Calculated properties

When Pb substituting for Al (site 4 of 5) in GaAl5As6 in Cm (10% Pb) is calculated with r2SCAN, the theoretical widest gap near the Fermi level is 0.589 eV and the theoretical gap between filled and empty levels is 0.000 eV.
As measured, CuAlS2 (I-42d) has a band gap of 3.35 eV (chalcopyrite). We ran mBJ on chalcopyrite copper aluminum sulfide and found that its theoretical widest gap near the Fermi level is 2.339 eV and its theoretical gap between filled and empty levels is 2.339 eV.
Experiment gives undoped Ag2BiO3 (orthorhombic Pnn2) a band gap of 1.25 eV (ceramic, spectroscopic ellipsometry). When a neutral Bi vacancy (V$_{Bi}$) (site 2 of 2) in Ag$_2$BiO$_3$ in Pc, No. 7 (simulation box of 24 atoms) is calculated with PBE, the theoretical widest gap near the Fermi level is 1.229 eV and the theoretical gap between filled and empty levels is 0.000 eV.
When BiCs$_2$F$_6$Na in P4/mmm, No. 123 is calculated with PBEsol, the theoretical widest gap near the Fermi level is 3.225 eV and the theoretical gap between filled and empty levels is 3.225 eV.
When Al$_2$InN$_6$Sc$_3$ in P3m1, No. 156 is calculated with HSE06, the theoretical widest gap near the Fermi level is 2.755 eV and the theoretical gap between filled and empty levels is 2.755 eV.
When CdMg$_2$O$_3$ in P-3m1, No. 164 is calculated with r2SCAN, the theoretical widest gap near the Fermi level is 2.733 eV and the theoretical gap between filled and empty levels is 2.733 eV.
When a neutral Se vacancy (V$_{Se}$) (site 1 of 2) in S$_2$SeZn$_3$ in P3m1, No. 156 (simulation box of 36 atoms) is calculated with PBEsol+D3, the theoretical widest gap near the Fermi level is 1.412 eV and the theoretical gap between filled and empty levels is 1.412 eV.
When a neutral O vacancy (2-fold site) in ZnSiO3 in C2/m (30-atom cell) is calculated with r2SCAN+rVV10, the theoretical widest gap near the Fermi level is 3.109 eV and the theoretical gap between filled and empty levels is 3.109 eV.
In the lab, SnO (P4/nmm) shows a band gap of 0.7 eV. When SnO (stannous oxide) in Pmn2$_1$, No. 31 is calculated with r2SCAN+rVV10, the theoretical widest gap near the Fermi level is 1.638 eV and the theoretical gap between filled and empty levels is 1.638 eV.
We ran RPBE on GeO$_4$Sn in Cmmm, No. 65 and found that its theoretical widest gap near the Fermi level is 1.126 eV and its theoretical gap between filled and empty levels is 1.126 eV.
We ran AM05 on a F dopant on an O site (F$_{O}$) (site 1 of 3) in GeO$_8$Si$_3$ in C2/m, No. 12 (6.25% F doping) and found that its theoretical widest gap near the Fermi level is 2.149 eV and its theoretical gap between filled and empty levels is 0.000 eV.
As measured, undoped GaInO3 (β-Ga2O3 type, C2/m) has a band gap of 3.3 eV (approximate). When a Zn dopant on a Ga site (Zn$_{Ga}$) in monoclinic GaInO$_3$ in C2/m, No. 12 (sublattice concentration 1/6) is calculated with HSE06+D4, the theoretical widest gap near the Fermi level is 2.185 eV, the theoretical gap between filled and empty levels is 0.338 eV, the net spin moment of the cell is 1 μB and the largest spin moment on one atom is 0.316 μB.
When neutral antisite S on the Se sublattice (S$_{Se}$) in CdPbSSe in R3m, No. 160 (simulation box of 28 atoms) is calculated with rev-vdW-DF2, the theoretical widest gap near the Fermi level is 0.772 eV and the theoretical gap between filled and empty levels is 0.772 eV.
We ran LDA on neutral antisite Sc on the In sublattice (Sc$_{In}$) (site 2 of 3) in In$_3$O$_6$Sc in R3, No. 146 (simulation box of 30 atoms) and found that its theoretical widest gap near the Fermi level is 2.136 eV and its theoretical gap between filled and empty levels is 2.136 eV.
When AlGaO3 (alloy, R-3c) is measured, the band gap is 6.45 eV (film, XPS energy-loss onset). We ran PBE+D3 on neutral antisite Al on the Ga sublattice (Al$_{Ga}$) in AlGaO$_3$ in R3c, No. 161 (simulation box of 40 atoms) and found that its theoretical widest gap near the Fermi level is 4.017 eV and its theoretical gap between filled and empty levels is 4.017 eV.
We ran PBE on a neutral S vacancy (V$_{S}$) (site 2 of 4) in MgS (magnesium sulphide) in P6$_3$mc, No. 186 (simulation box of 48 atoms) and found that its theoretical widest gap near the Fermi level is 2.219 eV and its theoretical gap between filled and empty levels is 2.219 eV.
As measured, undoped KNiF3 (cubic perovskite, Pm-3m) has a band gap of 6.2 eV (approximate value). We ran PBEsol on a Ba dopant on a K site (Ba$_{K}$) in cubic perovskite potassium nickel trifluoride (12.5% Ba doping) (remark: doubtful: the cells may be in different spin or electronic states, so their differences needn't come from the stated change) and found that its theoretical widest gap near the Fermi level is 0.485 eV and its theoretical gap between filled and empty levels is 0.000 eV.
We ran HSE06@PBE on Br substituting for Cl (site 4 of 8) in MgZn3Cl8 in P1 (1 in 16) and found that its theoretical widest gap near the Fermi level is 5.455 eV and its theoretical gap between filled and empty levels is 5.455 eV.
When ScGaN2 in R-3m is calculated with PBE, the theoretical widest gap near the Fermi level is 1.461 eV and the theoretical gap between filled and empty levels is 1.461 eV.
Measurements on undoped Nb2O5 (phase not stated) find a band gap of 3.4 eV (approximate). We ran HSE06@PBE on neutral F at an interstitial site (F$_{i}$) in Nb$_2$O$_5$ (niobium(V) oxide) in Pbam, No. 55 (simulation box of 28 atoms) and found that its theoretical widest gap near the Fermi level is 2.894 eV, its theoretical gap between filled and empty levels is 2.894 eV, its net spin moment of the cell is 1 μB and its largest spin moment on one atom is 0.479 μB.
We ran HSEsol on a neutral O vacancy (V$_{O}$) (next to 2 Ga, 1 Mg and 1 Sc) in GaMgO$_4$Sc in Imma, No. 74 (simulation box of 28 atoms) and found that its theoretical widest gap near the Fermi level is 3.342 eV and its theoretical gap between filled and empty levels is 3.342 eV.
We ran non-SCC DFTB+LJ (tight binding) on a neutral C-on-Si antisite in C4Si in R-3m (70-atom cell) and found that its theoretical widest gap near the Fermi level is 3.728 eV and its theoretical gap between filled and empty levels is 3.728 eV.
We ran LDA on a Cd dopant on a Zn site (Cd$_{Zn}$) in HgS$_2$Zn in P3m1, No. 156 (sublattice concentration 1/9) and found that its theoretical widest gap near the Fermi level is 0.430 eV and its theoretical gap between filled and empty levels is 0.430 eV.
When a N dopant on an O site (N$_{O}$) in a sheet of Tl$_2$O (thallous oxide) (11.1% N doping) is calculated with HSE06@PBE, the theoretical widest gap near the Fermi level is 0.949 eV, the theoretical gap between filled and empty levels is 0.949 eV, the net spin moment of the cell is 1 μB and the largest spin moment on one atom is 0.221 μB.
We ran PBE on Se substituting for N (next to 1 Al and 5 Sc) in AlSc2N3 in I4/mmm (6.67% Se) and found that its theoretical widest gap near the Fermi level is 0.563 eV and its theoretical gap between filled and empty levels is 0.000 eV.
In experiments on undoped YNbO4 (C2/c), the band gap is 4.4 eV (transmittance). When a neutral Y vacancy in fergusonite YNbO4 in C2/c (24-atom cell) is calculated with r2SCAN, the theoretical widest gap near the Fermi level is 2.609 eV and the theoretical gap between filled and empty levels is 0.076 eV.
When a Ti dopant on an Al site (Ti$_{Al}$) (next to 4 P) in Al$_3$AsP$_2$ in I-4m2, No. 119 (sublattice concentration 1/15) is calculated with LDA, the theoretical widest gap near the Fermi level is 1.207 eV and the theoretical gap between filled and empty levels is 0.000 eV.
We ran LDA on a B dopant on a Be site (B$_{Be}$) in AsBeNa in P6$_3$/mmc, No. 194 (sublattice concentration 1/8) and found that its theoretical widest gap near the Fermi level is 0.686 eV and its theoretical gap between filled and empty levels is 0.000 eV.
We ran r2SCAN on a vanadium dopant on a Sn site in normal spinel magnesium orthostannate (sublattice concentration 1/4) and found that its theoretical widest gap near the Fermi level is 3.057 eV and its theoretical gap between filled and empty levels is 0.000 eV.
When K2SnO3 in Pnma is calculated with HSE06, the theoretical widest gap near the Fermi level is 3.887 eV and the theoretical gap between filled and empty levels is 3.887 eV.
When a Ba dopant on a K site (Ba$_{K}$) (10-fold site) in As$_2$CdK$_4$ in R-3m, No. 166 (sublattice concentration 1/16) is calculated with PBEsol, the theoretical widest gap near the Fermi level is 0.609 eV and the theoretical gap between filled and empty levels is 0.000 eV.
We ran HSEsol on a neutral Ga vacancy (site 2 of 2) in Ga4AlP5 in Imm2 (30-atom cell) (remark: doubtful: the moment doesn't fit the electron count, so bands are partly filled on this k-mesh) and found that its theoretical widest gap near the Fermi level is 1.359 eV, its theoretical gap between filled and empty levels is 0.000 eV, its net spin moment of the cell is 2.003 μB and its largest spin moment on one atom is 0.291 μB.